Computed values

NbMo₃S₇Se (P3m1); PBE+D3(BJ) (remark: doubtful); DOS within ~0.4 eV of E_F 0.189 states/eV per atom
Ru4Ge3Si (R3); r2SCAN; atomic volume 14.0 A^3/atom
rocksalt KI; r2SCAN; T_m 876.3 K; VRH Poisson's ratio 0.274; polycrystalline longitudinal sound velocity 2.626 km/s; transverse elastic wave velocity in the polycrystal 1.465 km/s; Debye temperature Θ_D from the average sound velocity 136.9 K; vs experimental value: melting point 954 K (evaluated literature value), Poisson's ratio 0.29 (polycrystal, 298 K), longitudinal speed of sound 2.57 km/s (298 K), transverse speed of sound 1.375 km/s (rock salt, single crystal, 300 K, Hill average of single-crystal constants, ultrasonic pulse), Debye temperature 130.1 K (calorimetric, specific heat)
CsCl-type SrCd; PBE+D3; C44 18.27 GPa; VRH Poisson's ratio 0.242; polycrystalline longitudinal sound velocity 2.921 km/s; transverse elastic wave velocity in the polycrystal 1.704 km/s; Debye temperature Θ_D from the average sound velocity 175.0 K
Sb₂Se₃, sheet, lattice fixed to that of Sb₂S₃; PBE; calculated bandgap energy 0.95 eV
hexagonal Ni₂Si; r2SCAN; ΔH_f -0.49 eV/atom; vs experimental value: Ni2Si (Pnma): formation enthalpy -33.6 kcal/mol (298 K)
BaTiO₃ (Amm2), -2.4% biaxial strain parallel to (100); HSE06; calculated direct gap E_g,dir 3.896 eV; vs experimental value: unstrained BaTiO3 (tetragonal, P4mm): smallest direct gap 3.05 eV (single crystal, 298 K, from k^2 extrapolation, optical absorption edge)
Li₂BiNbO₆ (R3̄); AM05; calculated bandgap energy 1.41 eV
Hg₃SSeTe (P3m1); RPBE; atomic volume 32.8 A^3/atom
B2 MgY (Pm-3m); PBEsol; cell length a 3.758 Å; ρ 3.542 g/cc; mean NN distance 3.255 Å; vs experimental value: a = 3.796 Å (experiment quoted from Pearson's Handbook)
alpha-GaN, +1.5% biaxial strain parallel to (112̄0); PBEsol; atomic volume 11.6 A^3/atom; vs experimental value: unstrained GaN (P63mc): volume 11.52 Å³/atom (diffraction)
ScB₃N₄ (Cm); PET-MAD-S 1.6 (machine-learned potential); ΔH_f -1.11 eV/atom
Li8GeO6 (P63cm), +1% uniaxial strain along [1-100], other dimensions held; PBEsol; mean NN distance 1.885 Å; minimum distance from Ge to its nearest neighbors 1.762 Å; longest Ge bond length in the first coordination shell 1.805 Å
fluorite-type TbH₂, (111)-plane biaxial strain: -2.25%, cell clamped out of plane; PBEsol (remark: not the ground state); total magnetic moment per atom 1.97 μB/atom
Ba₂LaSbO₆ (R3̄), -2% biaxial strain parallel to (0001); PBE; strain perpendicular to the (0001) plane 2.393 %
ordered Cd₀.₅Hg₀.₅Te (P3m1), [112̄0] axis strained uniaxially by -2%; r2SCAN; atomic volume 35.2 A^3/atom
ordered AlTa₀.₅Nb₀.₅O₄ (Cm); PBE; calculated direct gap E_g,dir 3.844 eV
NaNbCl₆, sheet, under an in-plane biaxial strain of +1.5%; HSE06@PBE; calculated direct gap E_g,dir 4.010 eV
InWO3 (Pm-3m); PBEsol; cell length a 3.961 Å; ρ 9.260 g/cc; mean NN distance 2.145 Å; minimum distance from In to its nearest neighbors 2.801 Å; longest In bond length in the first coordination shell 2.801 Å
BiSbTe3, sheet, +1.5% biaxial strain in its plane; PBE+D3 (remark: doubtful); electron affinity 3.84 eV
C14 TiMn₂, +1.2% biaxial strain parallel to (0001); MACE-MPA-0 (machine-learned potential); atomic volume 12.8 A^3/atom; vs experimental value: unstrained TiMn2 (P63/mmc): volume 13.27 Å³/atom (diffraction)
SnGe (R-3m), +1% biaxial strain in the (0001) plane; revTPSS; atomic volume 29.6 A^3/atom
In2GaAlSb4 (Pmm2); PET-OMAD-S (machine-learned potential); polycrystalline shear modulus in the Voigt-Reuss-Hill approximation 23.13 GPa; E_Hill 59.06 GPa
MgZnCrO₄ (P4₃22); PBE+U; cell length a 6.009 Å; length of lattice vector c 8.479 Å